Calculated properties

| formula | symmetry | system | experimental value | theory | remark | highest optical phonon frequency at Γ [cm-1] |
|---|---|---|---|---|---|---|
| WS2 | P63mc | - | WS2 (P63/mmc): highest zone-centre phonon 438 cm⁻¹ (at 300 K, by infrared reflectance, on a pressed pellet) | rVV10 | without LO-TO splitting | 365 |
| CV2 | P-3m1, #164 | +2% axial strain in the [0001] direction | - | GGA-PBEsol | without LO-TO splitting | 698 |
| LiAuH2 | R-3m, #166 | -2% axial strain in the [11-20] direction | - | r²SCAN | without LO-TO splitting | 2051 |
| Ba10MgCd | I4/mmm, #139 | - | - | r²SCAN | without LO-TO splitting | 149 |
| GaAl2As2Sb | I-4m2, #119 | +1.5% axial strain in the [100] direction | - | r²SCAN | without LO-TO splitting | 370 |
| FePt2Ni | P4/mmm, #123 | -2.25% axial strain in the [001] direction | - | HSE | doubtful: the result may have an error that comes from the set-up or the analysis; without LO-TO splitting | 240 |
| Sc2AuIn | P4/mmm, #123 | - | - | SG4 | without LO-TO splitting | 233 |
| Cu2Au2Ag | C2/c, #15 | (001)-plane biaxial strain: +1.5%, cell clamped out of plane | - | PET-OMat-S (machine-learned potential) | without LO-TO splitting | 186 |
| LaBiAl2O6 | R3, #146 | - | - | SG4 | without LO-TO splitting | 739 |
| TiSeTe | P-3m1 | - | - | HSE06+D3(BJ) | without LO-TO splitting | 338 |
| ThOF2 (thorium oxyfluoride) | Pmmn, #59 | - | - | HSE | without LO-TO splitting | 556 |
| Ba3HfSnPbO9 | P3m1 | on the lattice of Ba3HfTiSnO9 | - | r²SCAN | without LO-TO splitting | 858 |